DFT results

At the HSE12s level, Sr3Tl [P4/mmm] (with the lattice vectors of Sr3Al) shows a bulk modulus of 20 GPa.

According to DFT (LDA), ScSi2 [Cmcm] (strained +1.5% in shear between [010] and [100]) has a density of states within about 0.2 eV of the Fermi level of 0.368 states/eV per atom, an energy relative to the unstrained cell of 1.006 meV/atom and a shear stress of 1.338 GPa.

At the SCAN level, PbGe9 [I-4m2] shows a density of states within about 0.2 eV of the Fermi level of 0.066 states/eV per atom.

At the BEEF-vdW level, Mg3Cd2ZnSe6 [P-4m2] shows a mean electron mass of 0.15 electron masses.

According to GFN1-xTB (tight binding), rock-salt TiC [Fm-3m] has a volume of 9.8 Å³ per atom. Experiment gives it a volume of 10.13 Å³/atom (diffraction).

According to hybrid DFT (HSE06), CdPtPd2 [P4/mmm] has a density of states within about 0.2 eV of the Fermi level of 0.569 states/eV per atom, a mean Fermi velocity of 5.884 10⁵ m/s, a shear modulus (Hill average) of 40.51 GPa, a Young's modulus (Hill average) of 112.2 GPa, an elastic constant C11 of 200.8 GPa and an elastic constant C12 of 125.8 GPa.

At the r2SCAN0 level, chalcopyrite AgGaTe2 (biaxially strained by +1.5% in the (001) plane, cell otherwise fixed) shows a calculated band gap of 1.91 eV. Measurements on unstrained AgGaTe2 (chalcopyrite, I-42d) find a band gap of 1.32 eV (300 K).

According to rVV10, C20H18 [C2] (at 3 GPa) has a volume of 7.5 Å³ per atom. As measured, C20H18 (C2) at ambient pressure has a volume of 9.16 Å³/atom (130 K, diffraction).

According to DFT (r2SCAN), Cr5B3 [I4/mcm] ((001) plane strained biaxially by -1.5%) has a strain normal to the (001) plane of 1.040 %.

At the WC level, infinite-layer CaCuO2 (strained +5.4% in shear between [001] and [100]) shows a density of states within about 0.2 eV of the Fermi level of 0.176 states/eV per atom, a mean Fermi velocity of 6.685 10⁵ m/s, an energy relative to the unstrained cell of 4.172 meV/atom and a shear stress of 2.147 GPa.

According to GW (G0W0@r2SCAN), Mg3CdBeSeTe4 [Cm] has a calculated band gap of 2.73 eV.

At the DFT (LDA) level, Pd2BiTe [P-6m2] (uniaxial strain ε = +1.2% along [1-100]) shows a density of states within about 0.2 eV of the Fermi level of 0.525 states/eV per atom and a mean Fermi velocity of 5.797 10⁵ m/s.

At the DFT (PBEsol) level, Cs3Bi [P6_3/mmc] shows an energy of formation of -0.38 eV per atom.

According to DFT (PBEsol), Hg3Cd3SSe5 [P3m1] has a volume of 28.1 Å³ per atom.

According to hybrid DFT (HSE06), TlAlPo2 [I4/mcm] (biaxially strained by +4.5% in the (001) plane, cell otherwise fixed) has a mean distance to the nearest neighbour of 2.938 Å, a shortest distance from Tl to its first shell of neighbours of 3.496 Å and a longest distance from Tl to its first shell of neighbours of 3.855 Å.

According to optB88-vdW, CsNa2AsO4 [I-42m] (remark: doubtful) has a hole mass (harmonic mean over directions) of 1.874 m_e.

According to DFT (PBEsol), AgCu2Al4 [R-3m] (at 6 GPa) has a density of states within about 0.2 eV of the Fermi level of 0.277 states/eV per atom.

At the SevenNet-0+D3(BJ) (machine-learned potential) level, orthorhombic Sb2S3 (strained +0.75% in shear between [001] and [010]) shows an energy relative to the unstrained cell of 0.107 meV/atom and a shear stress of 0.199 GPa.

At the DFT (r2SCAN) level, ordered AlP0.25Sb0.75 [R3m] shows an energy of formation of -0.31 eV per atom.

According to TPSS, In4SnC2Te [P-6m2] has a density of states within about 0.2 eV of the Fermi level of 0.335 states/eV per atom.

At the DFT (r2SCAN) level, KInTe [Cmcm] shows an energy of formation of -0.85 eV per atom.

At the PET-OMat-S+D3(BJ) (machine-learned potential) level, ordered InTe0.5Se0.25S0.25 [R3m] (biaxially strained by +2.25% in the (0001) plane, cell otherwise fixed) shows an energy relative to the unstrained cell of 7.214 meV/atom and a mean in-plane stress, positive in tension of 1.577 GPa.

According to DFT (PBEsol), PbGeSi3 [Imm2] has a volume of 23.8 Å³ per atom.

According to DFT (PBEsol), RuCo3NiAg3 [P1] (P1-ordered, unlike-pair fraction 53%) has a density of states within about 0.4 eV of the Fermi level of 1.076 states/eV per atom, a spin polarisation near the Fermi level of -51.85 %, a largest spin moment on one atom of 1.809 μB and an energy relative to the P1 order with 40% unlike pairs of 10.53 meV/atom.

According to DFT (r2SCAN), LaAgIn2Al [I-4m2] has a density of states within about 0.2 eV of the Fermi level of 0.259 states/eV per atom.

At the HSEsol level, a two-dimensional structure of ordered NaBr0.5I0.5 (with the lattice vectors of Ag2BrI) (remark: doubtful) shows an ionization potential of 6.71 eV.

At the WC level, AlH3 [R-3c] shows a calculated band gap of 2.42 eV. In the lab, it shows an optical gap of 3.72 eV (powder, UV-vis diffuse reflectance absorption edge).

At the r2SCAN+SOC level, RuIn2 [P4/mmm] shows an energy of formation of -0.17 eV per atom.

At the LDA+U level, Ca2CuInO3S [P4/nmm] shows a calculated band gap of 0.94 eV.

According to SevenNet-0 (machine-learned potential), ZnIn4P4Te [R3m] has a shear modulus (Hill average) of 24.87 GPa, a Young's modulus (Hill average) of 64.53 GPa, an elastic constant C11 of 92.02 GPa, an elastic constant C12 of 37.09 GPa, an elastic constant C13 of 32.51 GPa and an elastic constant C33 of 90.04 GPa.

At the DFT (r2SCAN) level, Cr2CoB2 [Immm] shows an energy of formation of -0.24 eV per atom.

At the SOGGA level, CaPt2GaSi [P4/nmm] shows an energy of formation of -0.94 eV per atom.